formula; symmetry; system; lab value; method; remark; result
tetragonal SnSiO4; I4_1/a; -; -; PBEsol; -; atomic volume 9.8 Å3/atom
Sb2SSe2; -; two-dimensional (2D) nanosheet; -; r2SCAN+D3(BJ); -; electron affinity χ 4.76 eV
monoclinic Ba2SrMgSe2S2; P2/m; 2 + 2 superlattice; -; MACE-MPA-0 (machine-learned potential); -; B_0 45 GPa
tetragonal Pt6AgAu; P4/mmm; 1 + 1 superlattice; -; EAM (force field); -; "VRH shear modulus G 54.57 GPa; Hill-averaged Young's modulus 152.8 GPa; Poisson's ratio (Hill) 0.400; longitudinal wave speed c_L in a polycrystal 4.038 km/s; v_t (polycrystal) 1.650 km/s; θ_D^el 224.1 K"
orthorhombic chromium monoboride; -; -; -; PBEsol; -; D(E) averaged from about 0.4 eV below to about 0.4 eV above E_F 0.685 states/eV per atom
TiVB2; P21/c; 2 + 2 superlattice; -; LAK; doubtful: it includes the strain energy of another functional's geometry; E_form -0.86 eV atom⁻¹
orthorhombic aluminium (Al); Cmcm; -; -; WC; -; D(E) averaged from about 0.4 eV below to about 0.4 eV above E_F 0.410 states/eV per atom
HfZrTa2Ge2; I4mm; -; -; PET-MAD-S 1.6 (machine-learned potential); -; "elastic stiffness coefficient c11 157.8 GPa; elastic stiffness coefficient c12 169.8 GPa; elastic stiffness coefficient c13 71.87 GPa; elastic stiffness coefficient c33 288.1 GPa; elastic stiffness coefficient c44 67.12 GPa"
SiGeO4; I-4; 1 + 1 superlattice; -; PBEsol; -; electron effective mass m* 0.55 m_e
boron monoselenide (BSe); -; two-dimensional (2D) nanosheet, two layers, turned 180°, Se over a hollow; -; HSE06+D3; -; "calculated min. direct gap 4.010 eV; adhesion energy between the two layers 0.211 J/m²"
tetragonal Zr2FeZn; P4/mmm; -; -; r²SCAN; -; "lattice parameter along the a axis 3.279 angstrom; lattice parameter c 6.545 angstrom; crystal density 7.163 g cm⁻³; nearest-neighbor distance averaged over all atoms 2.812 angstrom; mean Fe–neighbor distance (8 nearest neighbors) 2.784 angstrom"
SrCuSi2; Cmcm; -; -; SCAN+rVV10; doubtful: it includes the strain energy of another functional's geometry; E_form -0.38 eV atom⁻¹
hexagonal AgAu6In; P-6m2; -; -; TM; doubtful: it includes the strain energy of another functional's geometry; E_form -0.10 eV atom⁻¹
SnTe; P63/mmc; -; SnTe (Fm-3m): volume = 31.11 Å³/atom (diffraction); LDA; -; atomic volume 30.4 Å3/atom
orthorhombic Co3Ni3Pt2; Pmmn; 2 + 2 superlattice; -; r²SCAN; -; atomic volume 12.0 Å3/atom
TiTaBi; P4/nmm; -; -; MS-PBEl; doubtful: the average over energy may be far from the value at the Fermi level itself, and can even change the other way; D(E) averaged from about 0.4 eV below to about 0.4 eV above E_F 0.693 states/eV per atom
LaCoGe2Si; I4mm; -; -; SCAN; -; D(E) averaged from about 0.4 eV below to about 0.4 eV above E_F 0.361 states/eV per atom
monoclinic CuAuS2F2; P2/c; 2 + 2 superlattice; -; HISS+SOC; -; D(E) averaged from about 0.4 eV below to about 0.4 eV above E_F 0.212 states/eV per atom
AgAuCu2Co2Sn2; Pmmm; 2 + 2 superlattice; -; SevenNet-0 (machine-learned potential); doubtful: it relaxed to a cell whose proportions differ from the given one's by over 8%; E_form 0.12 eV atom⁻¹
trigonal U2CuAuSn2; P-3m1; 2 + 2 superlattice; -; PBEsol; -; "D(E) averaged from about 0.4 eV below to about 0.4 eV above E_F 1.499 states/eV per atom; degree of spin polarisation around E_F 41.36 %; largest local spin magnetic moment μ_spin 2.509 Bohr magnetons"
monoclinic USbAsO6; C2/m; 2 + 2 superlattice; -; r2SCAN+D3(BJ); -; "crystal density 6.826 g cm⁻³; nearest-neighbor distance averaged over all atoms 1.861 angstrom; lattice parameter along the a axis 13.22 angstrom; unit-cell parameter b 3.982 angstrom; lattice parameter c 10.05 angstrom; cell angle beta (conventional cell) 102.8 °"
cubic BaSrGaNbO6; F-43m; 1 + 1 superlattice; -; SevenNet-0 (machine-learned potential); -; E_form -2.65 eV atom⁻¹
orthorhombic WPt2; Immm; -; -; PET-MAD-S 1.6 (machine-learned potential); -; atomic volume 15.2 Å3/atom
Mn2FeIr2CoAlGa; P-4m2; 2 + 2 superlattice; -; r2SCAN+rVV10; doubtful: the cell's symmetry or starting geometry may have kept it from a lower structure; "D(E) averaged from about 0.4 eV below to about 0.4 eV above E_F 0.557 states/eV per atom; degree of spin polarisation around E_F -5.14 %"